CaIr2Si2 in I4/mmm by r2SCAN+rVV10 -> solar absorptance αs (flat surface) 49 %, ratio of the two largest principal plasma energies (smaller/larger) 0.81, average 400–700 nm optical absorption per particle volume for a small spherical nanoparticle in water 19.7 μm² per μm³
B7F6Y6 in Amm2, #38 by r2SCAN+rVV10 -> minimum plasma frequency over polarization directions 0.77 eV, solar absorptance αs (flat surface) 60 %, −ε1/ε2 at 633 nm 0.00, optical reflectance for 633 nm light 23 %, visible light transmittance of a film 10 nm thick 65 %, difference in %R between polarizations (λ = 633 nm) 8 points
CaH3K in Pnma, #62 by HSE06 hybrid DFT -> theoretical minimum direct band gap 4.54 eV
Ca3Pd7B2 in R-3m by r2SCAN meta-GGA -> spectral width of the hyperbolic region 0.00 eV, C* value in CIELAB colour space 7, L* 80, a* (CIE 1976 L*a*b*) -2, colour coordinate b* 6, minimum plasma frequency over polarization directions 2.46 eV
elpasolite BiBr6Cs2Na by r2SCAN+rVV10 -> mass density 4.46 g cm⁻³, decomposition energy (negative if stable) 8 meV atom⁻¹, E_coh 2.97 eV/atom
CaCl2O4 in C2, #5 by r2SCAN meta-GGA -> high-frequency dielectric constant ε∞ (r2SCAN) 2.71
BN in P-6m2 by the Bethe-Salpeter equation (on r2SCAN's bands) -> BSE binding energy of the lowest singlet exciton 0.842 eV, energy separation from S1 to the first bright excitonic state 0.000 meV, singlet–triplet energy gap ΔEST 102.2 meV; vs measured: BN (hexagonal, P63/mmc): exciton binding energy = 130 meV, or 0.13 eV
La2Pd2Yb in Cmmm, #65 by r2SCAN meta-GGA -> cell volume per atom 28.3 Å³/atom
GeHRbSi in Pmn21, #31 by r2SCAN meta-GGA -> magnetic moment 0.00 μB per atom
WTc2Sn in Fm-3m by r2SCAN meta-GGA -> E_form 0.02 eV/atom
MgIr4Al3 in Im-3m by phonons alone in PBEsol, at 300 K, with spin-orbit coupling -> resistivity due to phonon scattering at 300 K, calculated with spin-orbit interaction 2.05 μΩ-cm, electron mean free path λ at 300 K (with SOC) 87.1 nm
Au2BaH2 in P-6m2, #187 by a learned potential, on a structure that the potential relaxed and DFT didn't -> MLIP-relaxed volume (no DFT relaxation) 18.77 Å³/atom, formation energy from a machine-learning potential on its own relaxed structure without DFT relaxation -0.333 eV/atom, energy relative to competing phases from a machine-learning potential, on a geometry optimized with the potential but not with DFT 83 meV atom⁻¹
ClCsF4 in I4/mcm, #140 by HSE06 hybrid DFT -> E_form -1.41 eV/atom
Hg2O8Te2W in C2/c, #15 by HSE06 hybrid DFT -> cell volume per atom 24.7 Å³/atom
IrLaSi in I41md, #109 by r2SCAN meta-GGA -> cell volume per atom 21.8 Å³/atom; vs measured: IrLaSi (P213): volume = 21.47 Å³/atom (diffraction)
Cu3K3Sb2 in R-3m, #166 by an independent-particle absorption spectrum (r2SCAN+rVV10, shifted to HSE06's gap) -> birefringence at 589 nm 0.647, n(589 nm) 3.80, theoretical absorption onset relative to the band gap 0.02 eV
La2PdSn4 in Amm2, #38 by r2SCAN meta-GGA -> magnetic moment 0.00 μB per atom
Ir2LiZn in Fm-3m, #225 by r2SCAN meta-GGA -> E_form -0.01 eV/atom
KTh2P3 in P-3m1 by r2SCAN meta-GGA -> E_form -1.37 eV/atom
Sn3Sr5 in I4/mcm, #140 by r2SCAN+rVV10, from the Fermi surface -> mean intraband plasma frequency 0.66 eV
Cl6SrTi in P1, #1 by r2SCAN meta-GGA -> magnetic moment 0.00 μB per atom
BBrSe in Pnma, #62 by r2SCAN+rVV10 -> theoretical minimum direct band gap 1.98 eV
Ag2F12InSc in P-1, #2 by r2SCAN+rVV10 -> magnetic moment 0.00 μB per atom
Ba3Bi2Pd2S in R-3m, #166 by r2SCAN meta-GGA -> current spin polarisation (positive for majority spin) 0.0 %, minimum directional plasma frequency 0.07 eV, maximum plasma frequency over all directions 4.19 eV, resistivity scaling figure of merit ρ0 × λ 27.6 10⁻¹⁶ Ω m², resistivity times electron mean free path along the axis where the product is smallest 18.4 10⁻¹⁶ Ω m², vF (rms) 5.32 10⁵ m/s